DFT results

Calculations on YLuAl2O6 (P-3m1) with PBE0 yield a calculated band gap E$_{g}$ of 6.2 eV.

With HSE06@PBE, we obtain for Li2 Mg1 O8 P2 Pb1 (P$\bar{3}$) (lattice fixed to that of Li$_{2}$BaMgP$_{2}$O$_{8}$) a calculated band gap E$_{g}$ of 6.3 eV.

Calculations on W$_{4}$CoNi intermetallic (R$\bar{3}$m) (at p = 6 GPa) with DFT (PBEsol) yield a calculated band gap E$_{g}$ of 0.0 eV.

Calculations on A-lanthana ([1$\bar{1}$00] axis strained uniaxially by +1%) with DFT (PBE) yield a calculated band gap E$_{g}$ of 3.8 eV. Measurements on unstrained La2O3 (P-3m1) find a band gap of 5.5 eV (optical edge).

With DFT (r2SCAN), we obtain for silver(I) tungstate (Fd$\bar{3}$m) a calculated band gap E$_{g}$ of 2.0 eV. When Ag2WO4 (Fd-3m) is measured, the band gap is 3.21 eV (powder, diffuse reflectance).

Calculations on InGaAlSb$_{3}$ (indium gallium aluminum antimonide) (Cm) with DFT (PBE) yield a calculated band gap E$_{g}$ of 0.3 eV.

Calculations on Cd2 Hg1 S2 Se1 (P3m1) ([0001]–[11$\bar{2}$0] shear strain: +1.5%) with DFT (PBE) (remark: doubtful: so small a gap may close between the k-points) yield a calculated band gap E$_{g}$ of 0.1 eV.

Calculations on LiGaHf$_{2}$O$_{6}$ (lithium gallium hafnium oxide) (P4/mmm) (lattice fixed to that of LiGaTi$_{2}$O$_{6}$) with DFT (PBE) yield a calculated band gap E$_{g}$ of 0.0 eV.

Calculations on a sheet of GeInSbTe4 with DFT (PBE) (remark: doubtful: the gap is so narrow that the bands may be crossed or inverted) yield a calculated band gap E$_{g}$ of 0.1 eV.

With optB88-vdW, we obtain for ordered Ga$_{0.8}$Al$_{0.2}$P$_{0.2}$As$_{0.8}$ (R3m) (-2% equibiaxial strain in (0001)) a calculated band gap E$_{g}$ of 1.0 eV.

With DFT (PBEsol), we obtain for ordered In$_{0.25}$Al$_{0.75}$N (P3m1) a calculated band gap E$_{g}$ of 1.1 eV.

Calculations on Ca2 O6 Sb1 Ta1 (P4/mmm) with DFT (PBE) yield a calculated band gap E$_{g}$ of 0.0 eV.

Calculations on ordered ZnGe$_{0.5}$Si$_{0.5}$N$_{2}$ (Pc) (+3% equibiaxial strain in (010)) with DFT (r2SCAN) yield a calculated band gap E$_{g}$ of 2.8 eV.

Calculations on ordered Ge$_{0.1}$Si$_{0.9}$ (Cm) (at p = 3 GPa) with HSE06@PBE yield a calculated band gap E$_{g}$ of 1.1 eV.

With r²SCAN+rVV10, we obtain for Ru$_{2}$PtNi intermetallic (P4/mmm) ([100] axis strained uniaxially by -1.2%) a calculated band gap E$_{g}$ of 0.0 eV.

With GW (G0W0@PBE), we obtain for α-cristobalite silicon dioxide a calculated band gap E$_{g}$ of 8.7 eV. As measured, SiO2 (amorphous, fused silica) has a band gap of 9.0 eV (298 K).

Calculations on a 2D sheet of Bi1 Sb1 Se1 Te2 with DFT (r2SCAN) yield a calculated band gap E$_{g}$ of 1.2 eV.

With PBE+D3(BJ)+U, we obtain for ZnSn$_{3}$O$_{4}$ (zinc tin oxide) (P4mm) a calculated band gap E$_{g}$ of 0.7 eV.

Calculations on Al1 As1 P1 Tl1 (Pmm2) with HSE06@PBE yield a calculated band gap E$_{g}$ of 0.8 eV.

Calculations on HfWTi$_{2}$Si$_{4}$ (hafnium tungsten titanium silicide) (Pm) ([100] axis strained uniaxially by +1.6%) with DFT (PBEsol) yield a calculated band gap E$_{g}$ of 0.0 eV.

Calculations on ordered In$_{0.75}$Ga$_{0.25}$N (P3m1) (uniaxially strained by +1.6% along [0001], zero transverse strain) with hybrid DFT (HSE06) yield a calculated band gap E$_{g}$ of 0.7 eV.

Calculations on ordered YSc$_{1.5}$Al$_{0.5}$N$_{3}$ (C2/m) with HSE06+D3(BJ) yield a calculated band gap E$_{g}$ of 1.2 eV.

Calculations on Sc$_{6}$GaN$_{7}$ (scandium gallium nitride) (R$\bar{3}$m) with DFT (PBE) yield a calculated band gap E$_{g}$ of 0.3 eV.

With HSE06@PBE, we obtain for ordered Al$_{0.5}$In$_{0.5}$GaO$_{3}$ (P$\bar{3}$m1) (+0.75% equibiaxial strain in (10$\bar{1}$0)) a calculated band gap E$_{g}$ of 3.5 eV.